Formula	Symmetry	System	experiment	Theory	Remark	Result
Ge5 Sn1	#186	arsenic on the germanium site (site 4 of 5), on 1 of 40 sublattice sites	-	GGA-PBEsol	doubtful	substitution energy 0.33 eV
Cl4 Cs2 I2 Mo1	#139	-	-	r2SCAN+rVV10	-	computed widest gap near the Fermi level 0.627 eV; computed gap between filled and empty levels 0.173 eV
Pb4 Se4 Sn1 Te1	#166	-	-	AM05	doubtful	mean electron effective mass 0.12 electron masses
ordered Sr2.5Ca0.5Sn5	#38	-	-	r²SCAN	-	transverse speed of sound in a polycrystal 1.946 km/s; elastic Debye temperature 204.7 K
Au3 Ba1 Si1	#11	tin on the silicon site, on 1 of 6 sublattice sites	-	GGA-PBEsol	-	substitution energy 0.33 eV
Hf1 O1 Zr1	#156	neutral oxygen-site vacancy, calculated in a cell of 27 atoms	-	r²SCAN	-	density of states within about 0.4 eV of the Fermi level 0.337 states/eV per atom
Cd6S2Se3Te	P31m	-	-	rSCAN	-	hole mass (harmonic mean over directions) 0.283 m_e
Al1 Ni2 Ti2	#127	cobalt on the nickel site, on 1 of 12 sublattice sites	-	HSE12s	-	density of states within about 0.4 eV of the Fermi level 0.461 states/eV per atom
Ca2HgBr6	C2/m	sheet, 4 layers	-	r2SCAN+D3(BJ)-ATM	-	ionization potential 7.45 eV
Ga3B2P3Sb2	R3m	(11-20) surface, 3.8 Å film	-	LDA	-	electron affinity 4.16 eV
211 MAX phase V2AlC	-	-	-	PBEsol+DMFT	-	largest lasting moment of a d shell in the paramagnet 0.153 μB; largest instantaneous moment of a d shell 1.799 μB
BaGa4	I4/mmm	(100) surface, 13.6 Å film	-	HSEsol	-	work function 3.57 eV
α-Si3N4	-	silver on the silicon site (site 1 of 2), on 1 of 24 sublattice sites	undoped Si3N4 (P31c): optical gap 5.6 eV (powder, diffuse reflectance edge)	HISS	-	computed widest gap near the Fermi level 3.986 eV; computed gap between filled and empty levels 1.832 eV; net spin moment of the cell 1 μB; largest spin moment on one atom 0.381 μB
Ca1 F1 N1 Sr1	#160	-	-	r²SCAN	-	formation energy -2.15 eV per atom
B6 Ce1 Co12	#166	neutral cobalt-site vacancy (4-fold site), calculated in a cell of 38 atoms	-	r²SCAN	doubtful	density of states within about 0.4 eV of the Fermi level 0.751 states/eV per atom; spin polarisation near the Fermi level -43.08 %; net spin moment of the cell 16.93 μB; largest spin moment on one atom 1.389 μB
SrCuO6I	P312	-	-	HISS	-	hole mass (harmonic mean over directions) 2.282 m_e; largest spin moment on one atom 1.139 μB
La1 Mg2 Zn4	#139	neutral lanthanum-site vacancy, calculated in a cell of 28 atoms	-	rMS-RPBEl	-	density of states within about 0.4 eV of the Fermi level 0.338 states/eV per atom
ordered In0.5Ga0.25Al0.25Te	#121	-	-	r2SCAN+SOC	doubtful: it includes the strain energy of another functional's geometry	formation energy -0.40 eV per atom
Bi1 Hf1 Mg1	#129	-	-	HISS+SOC	-	density of states within about 0.2 eV of the Fermi level 0.279 states/eV per atom
AuBi	Fm-3m	(110) surface, 10.3 Å film	-	r2SCAN+SOC	-	work function 4.43 eV
Cu1 Mg6 Zn1	#139	-	-	r²SCAN	-	computed band gap 0.00 eV
Ge1 Hf1 O8 Ti2	#8	zirconium on the titanium site (5-fold site), on 1 of 6 sublattice sites	-	HSE	-	computed widest gap near the Fermi level 4.405 eV; computed gap between filled and empty levels 4.405 eV
1T-PtS2	-	bismuth on the platinum site, on 1 of 9 sublattice sites	-	vdW-DF-cx	doubtful: it relaxed to a cell whose proportions differ from the given one's by over 8%	net spin moment of the cell 0.001 μB; largest spin moment on one atom 0.000 μB
Zr4CN3	P4/mmm	(110) surface, 11.5 Å film	-	HSEsol	doubtful: it includes the strain energy of another functional's geometry	surface energy 1.79 J/m²